Sr2NiWO6 (space group I4/m), -1% uniaxial strain along [001] | PBEsol (remark: doubtful) | electron band mass: 0.71 m_e
Pd5Fe (space group Cmmm) | EAM (force field) | compression modulus: 198 GPa
In5Ni (space group I4/mcm) | PBEsol | average volume per atom: 21.5 Å³/atom
GaZr6Si (space group P-6m2), lattice fixed to that of Ti6GaSi | PBEsol | calculated VBM–CBM gap: 0.00 eV
bismuth selenochloride (space group P21/m) | vdW-DF2 | E_onset (α = 10 μm⁻¹): 2.208 eV | R(589 nm): 35.39 % | optical constant n at 589 nm: 3.907 | optical extinction coefficient at a wavelength of 589 nm: 0.332 | optical constant n at 193 nm: 0.338 | optical extinction coefficient at a wavelength of 193 nm: 0.707
SnPbS3 (space group Cmcm) | r2SCAN | average volume per atom: 23.7 Å³/atom
Ag2LuNaCl6 (space group R3), under 6 GPa pressure | r2SCAN | calculated VBM–CBM gap: 3.63 eV
Au3Hf5 (space group P4/mmm) | PET-OMat-S (machine-learned potential) | compression modulus: 129 GPa
SnPb4S2Te3 (space group I4mm), +1.6% biaxial strain in the (001) plane | r2SCAN | calculated minimum vertical band gap: 0.360 eV
BiIn3Ni2 (space group Fmm2) | HSE06 | formation energy from the elements: -0.11 eV per atom
InMn4Zr (space group F-43m), tetrahedral magnetic structure | r2SCAN | D(E) averaged from about 0.2 eV below to about 0.2 eV above EF: 1.049 states/eV per atom | largest on-site spin moment: 3.158 Bohr magnetons
D0a Ni3Mo | OFR2 | calculated VBM–CBM gap: 0.00 eV
Al6Si5 (space group R-3c), under 20 GPa pressure | vdW-DF3-opt2 | calculated minimum vertical band gap: 0.940 eV
Li2CaMgF6 (space group R3) | HSE06 | electron band mass: 0.61 m_e
SbAlPAs (space group I41md) | r2SCAN | calculated density: 5.198 g cm⁻³ | average nearest-neighbor distance ⟨dNN⟩: 2.619 Å | unit cell dimension a: 5.473 Å | lattice parameter c: 10.86 Å | average distance from the Sb site to its 5 nearest neighbors: 2.740 Å
RuMnCaGe2 (space group I-4m2), FM configuration | TM | magnetic moment: 0.54 μB/atom
GaMg3N3 (space group P63/mmc) | r2SCAN | lowest zone-centre optic mode frequency (negative when imaginary): 21.57 cm⁻¹
Ir2O2BrCl3 (space group C2) | r²SCAN+rVV10 | calculated VBM–CBM gap: 0.00 eV
stibnite antimony trisulfide, (100) biaxial strain, ε = -1.5% | r²SCAN+D3(BJ) | average volume per atom: 24.1 Å³/atom; vs experimental value: unstrained Sb2S3 (Pnma): volume = 24.41 Å³/atom (diffraction)
FeUS3 (space group Cmcm), uniaxially strained by +1.6% along [001] | r2SCAN (remark: doubtful: it relaxed to a cell whose proportions differ from the given one's by over 8%) | D(E) averaged from about 0.2 eV below to about 0.2 eV above EF: 0.174 states/eV per atom | spin polarisation near the Fermi level: 40.73 % | largest on-site spin moment: 3.438 Bohr magnetons | E(ε) − E(0): 0.283 meV per atom | uniaxial stress (tension positive): 1.691 GPa
CdCaC2O6 (space group R-3), lattice fixed to that of CaMgC2O6 | GW (G0W0 from PBEsol) | calculated VBM–CBM gap: 6.59 eV
MnPtY (space group Pmma) | PBEsol+DMFT (remark: not the ground state) | largest long-lived d-shell local moment in the paramagnetic state: 2.041 Bohr magnetons | largest equal-time local magnetic moment of any d shell: 2.724 Bohr magnetons
lutetium pyrosilicate (space group Fd-3m) | B3LYP | calculated VBM–CBM gap: 7.29 eV; vs experimental value: Lu2Si2O7 (C2/m): optical gap = 7.15 eV (10 K, exciton peak in synchrotron VUV luminescence excitation)
Pb4Zn2Se3Te3 (space group C2/m) | r2SCAN | formation energy from the elements: -0.47 eV per atom
SrMg2P2O8 (space group P-3) | MACE-MPA-0 (machine-learned potential) | lowest zone-centre optic mode frequency (negative when imaginary): 84.21 cm⁻¹
CrSrLi2O4 (space group I-42m) | SevenNet-l3i5 (machine-learned potential) | GH: 34.23 GPa | aggregate Young's modulus Y (VRH): 89.12 GPa | elastic tensor component C11: 144.8 GPa | elastic tensor component C12: 44.39 GPa | elastic tensor component C13: 55.79 GPa | elastic tensor component C33: 87.53 GPa
Ni3Ag7 (space group C2/m) | r2SCAN | average Ni-site bond length (first coordination sphere): 2.655 Å
BiCuRb2Cs3Sb (space group R3m) | HSE06 | unit cell dimension a: 6.426 Å | lattice parameter c: 29.59 Å | calculated density: 4.537 g cm⁻³ | average nearest-neighbor distance ⟨dNN⟩: 3.351 Å | shortest Bi–neighbor distance in the first coordination shell: 2.610 Å | maximum first-shell bond length around bismuth: 2.610 Å
In4Rh2YLa (space group C2/m) | LDA | D(E) averaged from about 0.4 eV below to about 0.4 eV above EF: 0.514 states/eV per atom
SnSeTe, two-dimensional crystal, +3% in-plane biaxial strain | rev-vdW-DF2 | E(ε) − E(0): 11.99 meV per atom | mean normal membrane stress (tension positive): 2.526 N/m
Ni3Pt3FeMn (space group C2/m) | PBEsol | average volume per atom: 12.7 Å³/atom
Sn2CuAuPd4 (space group Pmmm) | LDA | lowest zone-centre optic mode frequency (negative when imaginary): 63.22 cm⁻¹